Computed values

compound; symmetry; functional; remark; result; expt.
CsIrO4; I41/a; DFT-r2SCAN; -; "energy above the hull (EAH) 94 meV atom⁻¹; cohesive energy Ec 4.12 eV atom⁻¹; mass density 5.01 g/cm3; SOC-corrected formation energy -0.936 eV atom⁻¹"; -
Ba2CuGa7; P4mm, #99; DFT-r2SCAN; -; "orbital-resolved DOS at EF for Ba 5d (eV⁻¹ per Ba atom) 0.31; orbital-resolved DOS at EF for Cu 3d (eV⁻¹ per Cu atom) 0.11; orbital-resolved DOS at EF for Ga 4s (eV⁻¹ per Ga atom) 0.043; orbital-resolved DOS at EF for Ga 4p (eV⁻¹ per Ga atom) 0.26"; -
Ba2PdAu4Ge3; P-4m2, #115; DFT-r2SCAN; -; "CIELAB lightness L* 78; CIELAB red-green coordinate a* -4; CIELAB b* 0.00; CIELAB chroma C* 4"; -
C4H5BrN2S; Pca2_1, #29; r2SCAN+rVV10; -; V/N 12.7 Å3/atom; volume = 13.18 Å³/atom (293 K, diffraction)
Nd3ScO6; R-3, #148; DFT-r2SCAN; -; "me* (DOS) 1.2 m_e; 300 K effective density of conduction-band states NC 3.3e+19 cm^-3; energy separation between the two lowest conduction bands 0.01 eV; effective mass of a hole (m*h) 4.5 m_e; hole density-of-states effective mass 11 m_e; effective density of states in the valence band at 300 K 9.5e+20 cm^-3"; -
Rb2Nd(NO3)5·4H2O; Cc, #9; DFT-r2SCAN; 4f levels left out; "energy above the hull (EAH) 4 meV atom⁻¹; mass density 2.71 g/cm3"; (RbNO3)2Nd(NO3)3(H2O)4 (phase not stated): density = 2.56 g/cm³
FeZr2S4; Cm, #8; DFT-r2SCAN; -; average spin moment per Fe atom including induced moments 2 μB; -
Y6PdZn; I4/mmm, #139; DFT-r2SCAN; -; computed energy gap 0.00 eV; -
Mg4RhZn3; P4/mmm, #123; DFT-r2SCAN; -; "400–700 nm absorption cross section per volume of a sphere in water in the small-particle limit 13 μm²/μm³; 700–1350 nm absorption cross section per volume of a sphere in water in the small-particle limit 2.3 μm²/μm³"; -
Nb6Ru5Cu; Immm, #71; DFT-r2SCAN; -; V/N 15.7 Å3/atom; -
SrZn2Sn2; I4/mmm, #139; DFT-r2SCAN; -; "unscreened plasma frequency 5.22 eV; RMS Fermi velocity 9.96 ×10⁵ m/s; resistivity–mean free path product (ρλ) 19.8 ×10⁻¹⁶ Ω m²; minimum plasma frequency 2.29 eV; largest intraband plasma frequency 6.18 eV; figure of merit ρλ along the optimal transport axis 14.6 ×10⁻¹⁶ Ω m²"; -
C4H9ClO2S; P2_1/c, #14; r2SCAN+rVV10; -; "S 3p PDOS per atom integrated over occupied states 3.1; VBM-referenced center of mass of the occupied S 3p partial DOS -4.03 eV; Cl 3p PDOS per atom integrated over occupied states 5.7; VBM-referenced center of mass of the occupied Cl 3p partial DOS -0.34 eV"; -
CaMgPd5P2; P4/mmm; DFT-r2SCAN; -; "⟨q_Bader⟩(Ca) 1.43 e; ⟨q_Bader⟩(Mg) 1.60 e; ⟨q_Bader⟩(Pd) -0.46 e; ⟨q_Bader⟩(P) -0.36 e"; -
Fe(OH)Cl; P21/c; r2SCAN+U+rVV10; -; effective hole mass along a direction tilted 2° from the c axis 18 m_e; -
ordered Mg0.2Cd0.8Te; I-4m2, #119; r2SCAN+rVV10; -; energy offset between the first and second valence bands 0.00 eV; -
PrNi2As2; P4/nmm; DFT-r2SCAN; -; ΔEf -0.88 eV atom⁻¹; -
VFeNiRh; Pmmm, #47; DFT-r2SCAN; -; "orbital-resolved DOS at EF for V 3d (eV⁻¹ per V atom) 0.66; orbital-resolved DOS at EF for Fe 3d (eV⁻¹ per Fe atom) 0.37; orbital-resolved DOS at EF for Ni 3d (eV⁻¹ per Ni atom) 0.32; orbital-resolved DOS at EF for Rh 4d (eV⁻¹ per Rh atom) 0.23"; -
LaAgCdAs2; P3m1; r2SCAN+SOC; -; "valence-band spin splitting 0.00 meV; spin-splitting coefficient αVB 0.06 eV Å; magnitude of the conduction-band spin splitting 0.00 meV; conduction-band spin-splitting constant α 0.23 eV Å"; -
FrLi2Cl3; Pbcn, #60; r2SCAN+rVV10; -; "mean Fr Bader volume 41.6 Å³; mean Li Bader volume 3.5 Å³; mean Cl Bader volume 35.3 Å³"; -
VF4; Pbam, #55; r2SCAN+U+rVV10; -; average electron effective mass 27.00 m_e; -
Sc2MnIr3Si4; P-4m2; DFT-r2SCAN; -; computed energy gap including spin-orbit interaction 0.00 eV; -
Ru2Ir; Cmcm, #63; DFT-r2SCAN; -; V/N 13.7 Å3/atom; -
Sr3Pd2Zn; Pnma, #62; DFT-r2SCAN; -; "orbital-resolved DOS at EF for Sr 4d (eV⁻¹ per Sr atom) 0.53; orbital-resolved DOS at EF for Pd 4d (eV⁻¹ per Pd atom) 0.11; orbital-resolved DOS at EF for Zn 3d (eV⁻¹ per Zn atom) 0.007"; -
Ti2Ni2Ir2GaAl; P-4m2, #115; DFT-r2SCAN; -; "unscreened plasma frequency 1.93 eV; RMS Fermi velocity 2.46 ×10⁵ m/s; resistivity–mean free path product (ρλ) 37.0 ×10⁻¹⁶ Ω m²; minimum plasma frequency 1.83 eV; largest intraband plasma frequency 2.12 eV; figure of merit ρλ along the optimal transport axis 28.6 ×10⁻¹⁶ Ω m²"; -
Ta5Cu; C2/m, #12; DFT-r2SCAN; -; "bandwidth of hyperbolic dispersion 0.00 eV; average interband ε₂ between 800 and 2500 nm 53"; -
LaTeO4Cl; C2/m, #12; DFT-r2SCAN; -; "nearest-neighbour bond length d(Te–O) 1.80 Å; nearest-neighbour bond length d(La–O) 2.42 Å; nearest-neighbour bond length d(La–Cl) 2.86 Å"; -
Sr3Pd3Al8; Immm, #71; DFT-r2SCAN; -; incompressibility 49 GPa; -
MgCu14Si; Amm2, #38; DFT-r2SCAN; -; "NN Cu–Cu separation 2.50 Å; nearest-neighbour bond length d(Cu–Si) 2.50 Å; nearest-neighbour bond length d(Mg–Cu) 2.54 Å"; -
BiFeSbO6; P-3; r2SCAN+U; -; "Bi 6s PDOS per atom integrated over occupied states 1.5; VBM-referenced center of mass of the occupied Bi 6s partial DOS -8.73 eV; Bi 6p PDOS per atom integrated over occupied states 1.1; VBM-referenced center of mass of the occupied Bi 6p partial DOS -4.45 eV; Fe 3d PDOS per atom integrated over occupied states 5.6; VBM-referenced center of mass of the occupied Fe 3d partial DOS -5.74 eV"; -
CaY4Pt5; P4/mmm, #123; DFT-r2SCAN; -; "nearest-neighbour bond length d(Y–Pt) 2.93 Å; nearest-neighbour bond length d(Ca–Pt) 3.11 Å"; -
V13Cr3; Amm2, #38; DFT-r2SCAN; -; maximum spin moment within an atomic sphere 1.71 μB; -
Mg2Pd3Al; P-3m1, #164; DFT-r2SCAN; -; incompressibility 125 GPa; -